Computed values

Within HSE06+D3, zircon gadolinium vanadate is found to have a spin moment of Gd of 6.88 μB.
Ba3Gd2P4S16 in Pbcn was studied in DFT-PBEsol, where its spin moment of Gd equals 6.89 μB.
CsCl-type GdRh was studied in rev-vdW-DF2, where its spin moment of Gd equals 6.95 μB and its spin moment of Rh equals 0.07 μB.
CsGdCdSe3 in Cmcm was studied in DFT-HSE06, where its spin moment of Gd equals 7.01 μB.
Gd5Si3 in P6_3/mcm was studied in r2SCAN0, where its spin moment of Gd equals 7.35 μB.
K3GdF6 in P2_1/c was studied in r2SCAN+rVV10, where its spin moment of Gd equals 6.83 μB.
Within r2SCAN+rVV10, Ba2GdInSe5 in Cmc2_1 is found to have a spin moment of Gd of 6.98 μB.
GdAgGe in P-62m was studied in optB88-vdW, where its spin moment of Gd equals 6.94 μB.
GdScO3 in Pnma was studied in LAK, where its spin moment of Gd equals 6.91 μB.
gadolinium monosilicide in Pnma was studied in DFT-r2SCAN, where its spin moment of Gd equals 7.21 μB.
Ba2GdInTe5 in Cmc21 was studied in optB88-vdW, where its spin moment of Gd equals 6.89 μB.
gadolinium hexaboride in Pm-3m was studied in BLYP, where its spin moment of Gd equals 6.73 μB. When it is measured, the ordered moment is 6.9 μB (for Gd, neutron diffraction).
huntite-type gadolinium iron borate was studied in HSE06+D3, where its spin moment of Gd equals 6.90 μB and its spin moment of Fe equals 4.06 μB.
GdRh2 in Fd-3m was studied in BEEF-vdW, where its spin moment of Gd equals 6.99 μB.
Within DFT-HSE06, GdPt in Pnma is found to have a spin moment of Gd of 7.06 μB.
Gd211 in Pnma was studied in HSEsol, where its spin moment of Gd equals 6.87 μB and its spin moment of Cu equals 0.70 μB.